{"formula": "PbHg2SeTe2", "sg": "P3m1", "case": "on the lattice of PbCd2SeTe2", "xc": "HSE06", "calculated band gap [eV]": 0.42}
{"formula": "orthorhombic CaN6", "sg": "Fddd", "case": "-3.6% (100) biaxial strain, out-of-plane dimension fixed", "xc": "r2SCAN", "calculated band gap [eV]": 3.77}
{"formula": "tetragonal VPd7", "sg": "I4/mmm", "case": "(110) biaxial strain, ε = +1%", "xc": "PBEsol", "calculated band gap [eV]": 0.00}
{"formula": "trigonal Ti2W7", "sg": "P-3m1", "case": "+2.4% [1-100] uniaxial strain", "xc": "PBEsol", "calculated band gap [eV]": 0.00}
{"formula": "YTaN2O", "sg": "Ima2", "xc": "HSE06", "calculated band gap [eV]": 1.93, "expt.": "YTaN2O (alloy, Pnma): band gap 2.1 eV (diffuse reflectance)"}
{"formula": "monoclinic Mg2Pb2P3As", "sg": "C2", "case": "same cell size and shape as Mg2Sn2P3As", "xc": "PBEsol+D3", "calculated band gap [eV]": 0.42}
{"formula": "WC-type zirconium monotelluride", "xc": "rMS-RPBEl", "calculated band gap [eV]": 0.00}
{"formula": "rhombohedral Pb3Si13", "sg": "R3m", "xc": "HSE06", "calculated band gap [eV]": 0.00}
{"formula": "MoCo", "sg": "Pmma", "xc": "HSE06", "calculated band gap [eV]": 0.00}
{"formula": "trigonal AsSeBr", "sg": "P3m1", "xc": "HSEsol", "calculated band gap [eV]": 1.50}
{"formula": "orthorhombic carbon dioxide (CO2)", "sg": "Pbcn", "xc": "HISS", "calculated band gap [eV]": 9.33}
{"formula": "trigonal PdAgB2F8", "sg": "P-3m1", "xc": "mBEEF", "calculated band gap [eV]": 0.00}
{"formula": "triclinic C4H6O2Se2", "sg": "P-1", "case": "same cell size and shape as C4H6O2S2", "xc": "r²SCAN0", "calculated band gap [eV]": 3.67}
{"formula": "rhombohedral cadmium monoxide (CdO)", "sg": "R3m", "xc": "HSE06", "calculated band gap [eV]": 1.06, "expt.": "CdO (Fm-3m): optical gap 2.1 eV (mostly optical data, may exceed electronic gap)"}
{"formula": "LiInPb2O6", "sg": "P-31m", "xc": "PBEsol", "calculated band gap [eV]": 0.00}
{"formula": "C4H9NO2Se", "sg": "P-1", "case": "-0.5% uniaxial strain along [010]", "xc": "HSE06+D3(BJ)", "calculated band gap [eV]": 5.10}
{"formula": "Co3PtNi2", "sg": "P3m1", "xc": "HISS", "calculated band gap [eV]": 0.00}
{"formula": "tetragonal Pt2CuGa", "sg": "P4/mmm", "xc": "HSE06", "calculated band gap [eV]": 0.00}
{"formula": "trigonal W3Si5C8", "sg": "P3m1", "xc": "sX-LDA", "calculated band gap [eV]": 0.00}
{"formula": "orthorhombic Mn5CoSi6", "sg": "Immm", "xc": "PBEsol+DMFT", "remark": "not the ground state", "calculated band gap [eV]": 0.00}
{"formula": "AgPtCuAl5", "sg": "P4mm", "case": "-1.5% uniaxial strain along [001]", "xc": "HSE06", "calculated band gap [eV]": 0.00}
{"formula": "trigonal Zr3NbAl2N2", "sg": "P3m1", "xc": "LDA", "calculated band gap [eV]": 0.00}
{"formula": "triclinic Al4Te4BrClI2", "sg": "P1", "xc": "rev-vdW-DF2", "calculated band gap [eV]": 1.69}
{"formula": "trigonal AuNi2InSn4", "sg": "P-3m1", "case": "(11-20) biaxial strain, ε = +1%", "xc": "HSE06", "calculated band gap [eV]": 0.00}
{"formula": "HfAg4Zn", "sg": "F-43m", "xc": "r2SCAN", "calculated band gap [eV]": 0.00}
{"formula": "orthorhombic LaOsAl4", "sg": "Pmma", "xc": "PBEsol", "calculated band gap [eV]": 0.00}
{"formula": "In3GaAl2Sb6", "sg": "Cm", "case": "Cm order with 50% unlike pairs", "xc": "HSE06", "calculated band gap [eV]": 0.74}
{"formula": "trigonal Ga2Al2Se3S", "sg": "P3m1", "xc": "HSE06@PBE", "calculated band gap [eV]": 1.76}
{"formula": "rhombohedral TlGaF6", "sg": "R-3", "xc": "HSE06", "calculated band gap [eV]": 4.94}
{"formula": "PbCdSe2", "sg": "P4/mmm", "xc": "TASK", "calculated band gap [eV]": 0.00}
{"formula": "hexagonal nickel cyanamide (NiCN2)", "sg": "P6_3/mmc", "xc": "PBEsol+DMFT", "calculated band gap [eV]": 1.77}
{"formula": "tetragonal In2GaBSb4", "sg": "I-42m", "xc": "HSE06", "calculated band gap [eV]": 0.25}